Calculated properties

Within DFT-r2SCAN, a thin (10-10)-oriented layer of Ag3In (around 8 Å in thickness) is found to have a work function Φ of 4.2 eV.

Within HSE06@PBE, the (001) face of monoclinic ordered Rb0.5Li0.5F (C2/c) (thickness t = 7.7 Å) is found to have an ionisation energy of 7.8 eV.

4H-CSi (P63mc) was studied in PET-OMAD-S (machine-learned potential), where its atomic volume equals 10 Å3/atom. As measured, CSi (24-layer polytype, R3m) has a volume of 10.37 Å³/atom (diffraction).

Within HSE03, the (100) surface of SrSnN2 (P4/nmm) (8.0 Å film) is found to have a calculated energy gap of 0.9 eV.

Within PET-OMat-S (machine-learned potential), the (11-20) surface of delta-AuSn (P63/mmc) (4.3 Å film) is found to have an E_surf of 0.5 J/m^2.

Within DFT-r2SCAN, the (110) surface of zinc-blende ZnSe (F-43m) (10.0 Å film) is found to have an ionisation energy of 5.9 eV. In the lab, it shows an ionisation energy of 6.82 eV ((110) face).

P substituting for B in Mo3B2 (P4/mbm) (1 in 12) was studied in r2SCAN+SOC (remark: doubtful: it includes the strain energy of another functional's geometry), where its substitutional energy equals 0.9 eV.

A two-dimensional crystal of rhombohedral ordered AlTe0.5Se0.5 (R3m) (4L) was studied in HSE06@PBE (remark: doubtful), where its electron affinity (EA) equals 4.1 eV.

A neutral Sb-on-Te antisite defect (next to 1 Bi and 2 In) in a sheet of Bi2InSbTe6 (supercell of 20 atoms) was studied in DFT-PBE, where its electron affinity (EA) equals 5.1 eV.

Bi substituting for Te in trigonal ordered SnS1.5Te0.5 (P3m1) (1 out of 4) was studied in MACE-MPA-0 (machine-learned potential) (remark: doubtful: it includes the strain energy of another functional's geometry), where its substitutional energy equals 0.4 eV.

Within DFT-PBEsol, In substituting for Ge (site 4 of 5) in trigonal CGe5Si2 (P3m1) (In doping level: 20%) is found to have a density of states N(E) averaged over approximately EF ± 0.4 eV of 0.177 states/eV per atom.

Within PET-OMAD-S (machine-learned potential), the (100) face of alpha-Pt2Si (thickness t = 9.8 Å) (remark: doubtful) is found to have an E_surf of 1.6 J/m^2.